First-principles data

GFN1-xTB (tight binding) run on monoclinic In4PAs3 (space group Pc) finished: atomic volume = 28 Å^3/atom
PET-OMat-S (machine-learned potential) run on LaMnO3 (space group Pm-3m) finished: atomic volume = 12 Å^3/atom; vs experiment: LaMnO3 (Pnma): volume 12.24 Å³/atom (diffraction)
PBE run on orthorhombic Ta2W2C3N (space group Fmm2) finished: atomic volume = 11 Å^3/atom
SevenNet-0+D3(BJ) (machine-learned potential) run on hexagonal InGaSeTe (space group P-6m2) finished: atomic volume = 29 Å^3/atom
PET-MAD-S 1.6 (machine-learned potential) run on Sc3YIn2Ga3N9 (space group P31m), -3% uniaxial strain along [1-100] finished: atomic volume = 11 Å^3/atom
PBE run on orthorhombic Ge2CSe6 (space group C222), under an applied pressure of 1.5 GPa finished: atomic volume = 30 Å^3/atom
PET-OMat-S (machine-learned potential) run on bcc nickel finished: atomic volume = 11 Å^3/atom; vs experiment: Ni (Fm-3m): volume 10.94 Å³/atom (diffraction)
PBE run on HoFe8Pb3 (space group C2/c) finished: atomic volume = 17 Å^3/atom
PET-OMat-S (machine-learned potential) run on tetragonal FePd6In (space group P4/mmm) finished: atomic volume = 16 Å^3/atom
PET-MAD-S 1.6 (machine-learned potential) run on rhombohedral AlBN2 (space group R3m), (0001) biaxial strain, ε = +1% finished: atomic volume = 8 Å^3/atom
PBE run on monoclinic Pb2SSe (space group P21/m), [001] axis strained uniaxially by -2.4% finished: atomic volume = 28 Å^3/atom
LDA run on D88 Zr5Si3 finished: atomic volume = 18 Å^3/atom; vs experiment: volume 18.71 Å³/atom (diffraction)